DFT results

Within GAM, Ti substituting for Ta in TaWMoP3 in R3 (1 in 4) is found to have a density of states within about 0.4 eV of the Fermi energy of 0.424 states/eV per atom.
Si substituting for Ge in Mg2YCu2Ge2 in R-3m (1 in 14) was studied in r2SCAN meta-GGA, where its density of states within about 0.4 eV of the Fermi energy equals 0.189 states/eV per atom.
Within SevenNet-0 (machine-learned potential), Ba6RuOsN6O in R3 is found to have an isotropic aggregate V_S of 1.488 km/s and an elastic-constant Debye temperature T_D of 176.0 K.
Within r2SCAN meta-GGA, a thin (110)-oriented layer of Gd1 Pt1 Si1 (thickness ~7 Å, Ni replacing the outermost Pt atoms) is found to have a calculated bandgap energy of 0.00 eV.
Within r2SCAN meta-GGA, Pt substituting for Ir in IrSn2 in Fm-3m (1 in 8) is found to have a substitutional energy of -0.66 eV.
Within DFT (PBEsol), Ti8C2N3 in C2/m is found to have a lowest ω_opt(Γ) (< 0 if imaginary) of 226.4 1/cm.
Within HISS+SOC, Ba2 Bi2 S5 in C2/m, #12 (remark: doubtful: the k-points may have missed a band edge, or a crossing of bands) is found to have a calculated bandgap energy of 1.50 eV.
Se at the P position (SeP) in a sheet of Al1 Li1 P2 S6 (on 1 of 8 sublattice sites) was studied in sX-LDA, where its calculated occupied-unoccupied gap equals 1.326 eV, its total spin moment per cell equals 1 μB and its largest atomic spin magnetic moment equals 0.384 μB.
Within SG4, a neutral Mg antisite on the Zn site (MgZn) (site 1 of 2) in Mg1 O6 Sn3 Zn2 in Cm, #8 (24 atoms per supercell) is found to have a calculated largest energy gap near the Fermi level of 1.823 eV and a calculated occupied-unoccupied gap of 1.823 eV.
Within DFT (PBEsol), Cd3 Ga2 N2 O4 Zn1 in P1, #1 is found to have a calculated bandgap energy of 0.39 eV.
Zr at the Ta position (ZrTa) in gamma-Ba4Ta2O9 in P6_3/m, #176 (on 1 of 4 sublattice sites) was studied in DD-RSH-CAM, where its calculated occupied-unoccupied gap equals 3.859 eV, its total spin moment per cell equals 1 μB and its largest atomic spin magnetic moment equals 0.610 μB.
As substituting for S (site 2 of 6) in AgP2BiS6 in P-1 (1 in 24) was studied in HISS (remark: doubtful), where its calculated largest energy gap near the Fermi level equals 1.672 eV. Experiment gives undoped AgP2BiS6 (P-1) a band gap of 1.7 eV (powder, 295 K, diffuse reflectance).
tungsten dinitride (WN2) in Fd-3m, #227 was studied in DD-RSH-CAM, where its calculated largest energy gap near the Fermi level equals 1.405 eV and its calculated occupied-unoccupied gap equals 1.405 eV.
Within HISS, F1 P1 Ru1 Sr1 in P4/nmm, #129 is found to have a calculated bandgap energy of 0.00 eV.
A neutral Mg vacancy (VMg) (next to 10 Mg and 2 Y) in Mg14 Sn1 Y1 in P-6m2, #187 (relative to the pure elements, supercell of 32 atoms) was studied in DFT-LDA (remark: doubtful: it includes the strain energy of another functional's geometry), where its energy of formation equals 1.38 eV.
Within r2SCAN meta-GGA, As1 N4 O4 Sb3 in P1, #1 is found to have an average volume per atom of 18.7 Å3/atom.
The (11-20) surface of RbK5P2 in P3m1 (8.5 Å film) was studied in HISS (remark: doubtful: it includes the strain energy of another functional's geometry), where its E_surf equals 0.26 J m-2.
Within rVV10, S1 Sc4 Se3 Te2 in Cm, #8 is found to have a formation energy referenced to the R3m phases of Sc2Se2Te and Sc2S2Te of 4.689 meV per atom.
Within r2SCAN meta-GGA, the (10-10) surface of Sn1 Yb1 Zn1 in P6_3mc, #186 (film 11.9 angstroms in thickness) is found to have a vacuum work function of 4.52 eV.
A neutral Y antisite on the vanadium site (Y_V) in scheelite-type yttrium vanadate in I4_1/a, #88 (24 atoms per supercell) was studied in OFR2, where its total spin moment per cell equals 2 μB and its largest atomic spin magnetic moment equals 0.430 μB.
The (10-10) surface of LiIrF6 in R-3 (4.5 Å film) was studied in r2SCAN meta-GGA, where its conduction band minimum below the vacuum level equals 7.63 eV.
Au2 Lu1 Pd2 in C2/m, #12 was studied in PET-OMat-S (machine-learned potential), where its average volume per atom equals 17.9 Å3/atom.
Within r2SCAN meta-GGA, stannic sulfide (SnS2) in Fd-3m, #227 is found to have an a of 10.43 Å, a theoretical density of 4.280 g cm⁻³, a mean nearest-neighbour (NN) spacing of 2.577 Å and a S–neighbour distance averaged over the 3 closest atoms of 2.577 Å. Measurements on SnS2 (berndtite, P-3m1) find a density of 4.5 g/cm³ (synthetic).
A neutral Mo antisite on the Al site (MoAl) in Al1 Mo1 Ni6 in P4/mmm, #123 (32 atoms per supercell) was studied in DFT (PBEsol), where its density of states within about 0.4 eV of the Fermi energy equals 0.980 states/eV per atom.